First-principles data

In the lab, Nb3CuO8 (P21/c) shows a = 7.536 Å (powder X-ray diffraction, on the paper's own axes). Nb₃CuO₈ in #14 was studied in DFT (PBE), where its unit-cell parameter a equals 7.624 Å, its cell length b equals 5.077 Å, its unit-cell parameter c equals 15.473 Å and its unit-cell angle β equals 107.07 deg. As measured, ThN (Fm-3m) has a = 5.159 Å (fcc). rock-salt ThN in Fm-3m was studied in r2SCANh, where its unit-cell parameter a equals 5.161 Å. Experiment gives Cu2MnIn (Fm-3m) a = 6.206 Å (L21, 298 K). Within PBE+D3, Cu2MnIn in Fm-3m is found to have a unit-cell parameter a of 6.110 Å. YCd₄O₁₀B₃ in #8 was studied in DFT (r2SCAN), where its unit-cell parameter a equals 7.924 Å, its cell length b equals 15.726 Å, its unit-cell parameter c equals 3.491 Å and its unit-cell angle β equals 99.99 deg. As measured, Ni3Si (Pm-3m) has a = 3.504 Å. Ni3Si in Pm-3m was studied in optB86b-vdW, where its unit-cell parameter a equals 3.487 Å. BaV₂O₆·H₂O in #19 was studied in B3LYP (remark: it relaxed far from the starting structure), where its unit-cell parameter a equals 7.471 Å, its cell length b equals 9.103 Å and its unit-cell parameter c equals 10.422 Å. Measurements on LuRh2 (Fd-3m) find a = 7.412 Å (C15 Cu2Mg type). C15 LuRh2 in Fd-3m was studied in DFT (r2SCAN), where its unit-cell parameter a equals 7.421 Å. As measured, K3SbS4 (Cmc21) has a = 10.731, b = 11.279, c = 7.709 Å (powder, 295 K, synchrotron X-ray diffraction, on the paper's own axes). orthorhombic potassium tetrathioantimonate was studied in MS2, where its unit-cell parameter a equals 10.717 Å, its cell length b equals 11.386 Å and its unit-cell parameter c equals 7.720 Å. Experimentally, Ru4CeP12 (Im-3) has a = 8.038 Å (filled skutterudite). skutterudite Ru₄CeP₁₂ was studied in DFT (PBEsol), where its unit-cell parameter a equals 8.008 Å. As measured, LaAgSb2 (P4/nmm) has a = 4.391, c = 10.848 Å (tetragonal ZrCuSi2-type, powder XRD). LaAgSb2 in P4/nmm was studied in rVV10, where its unit-cell parameter a equals 4.490 Å and its unit-cell parameter c equals 10.954 Å. Within RPBE, SrMgF4 in P21 is found to have a unit-cell parameter a of 8.064 Å, a cell length b of 5.731 Å, a unit-cell parameter c of 8.014 Å and a unit-cell angle β of 104.46 deg. caesium hydroxide in #36 was studied in revTPSS, where its unit-cell parameter a equals 4.345 Å, its cell length b equals 11.401 Å and its unit-cell parameter c equals 4.522 Å. As measured, As2Te3 (C2/m) has a = 14.4 Å (300 K, on the paper's own axes). Within r2SCAN+rVV10, alpha-diarsenic tritelluride in #12 is found to have a unit-cell parameter a of 14.624 Å, a cell length b of 4.022 Å, a unit-cell parameter c of 9.994 Å and a unit-cell angle β of 94.77 deg. Experiment gives PrB6 (Pm-3m) a = 4.133 Å. Within rev-vdW-DF2, praseodymium hexaboride in #221 is found to have a unit-cell parameter a of 4.134 Å. Experiment gives Pd2EuSi2 (I4/mmm) a = 4.24, c = 9.863 Å (300 K, powder X-ray diffraction). Pd₂EuSi₂ in #139 was studied in DFT (PBE), where its unit-cell parameter a equals 4.237 Å and its unit-cell parameter c equals 10.017 Å. Measurements on CaTe (Fm-3m) find a = 6.356 Å (NaCl type, 298 K). rock-salt calcium monotelluride was studied in MS2, where its unit-cell parameter a equals 6.378 Å.